Calculated properties

Compound; Space group; System; Functional; Remark; Result; experiment
LaNiCuGa; R3m; -; HSE12s; -; "density of states within about 0.2 eV of the Fermi level 0.571 states/eV per atom; mean Fermi velocity 4.783 10⁵ m/s"; -
Mg5Ta3N8; R-3m; neutral Vac(Mg) (site 2 of 3), 32-atom cell; r2SCAN meta-GGA; -; "mean outward shift of the defect site's first shell of neighbours 0.079 Å; largest shift of a host atom 0.187 Å"; -
cubic BAs; F-43m; (110)-oriented surface, 11.8 Å film; r2SCAN meta-GGA; -; surface energy 1.61 J/m2; -
La2Pt4Ga3Si; P-4m2; neutral Si(Ga) (4-fold site), 30-atom cell; r2SCAN meta-GGA; -; density of states within about 0.4 eV of the Fermi level 0.507 states/eV per atom; -
In3GaTe4; R-3m; (11-20)-oriented surface, 8.6 Å film; HISS; doubtful: it includes the strain energy of another functional's geometry; surface energy 0.17 J/m2; -
Mn3Co; I4/mmm; -; DFT (PBEsol); doubtful; "lattice constant a 3.472 Å; lattice constant c 13.87 Å; density 8.891 g/cm³; mean distance to the nearest neighbour 2.447 Å; shortest distance between two atoms 2.446 Å"; -
V2RhGa; I4/mmm; (100) surface, 4.1 Å film; r2SCAN meta-GGA; -; "mean distance to the nearest neighbour 2.456 Å; distance between the film's outermost nuclei 2.779 Å; shortest distance between two atoms 2.350 Å"; -
ScTiAl6; P4/mmm; neutral Vac(Ti), 64-atom cell, from the pure elements; SevenNet-l3i5 (machine-learned potential); -; defect formation energy 1.88 eV; -
ZrMo2N3; P63/mcm; neutral Vac(N), 36-atom cell, from the pure elements; DFT (PBEsol); -; defect formation energy 2.89 eV; -
CaMgSbI; R-3m; freestanding sheet, 1 layer; HSE06+D3; -; cleavage energy 0.13 J/m2; -
BaNb2O6; Pbam; -; DFT (PBEsol); -; volume 13.7 Å³/atom; BaNb2O6 (P21/c): volume = 13.86 Å³/atom (diffraction)
Ti2MnPt2CuAl2; P-4m2; Si(Al), 1 in 8; DFT (PBEsol); -; substitution energy 0.63 eV; -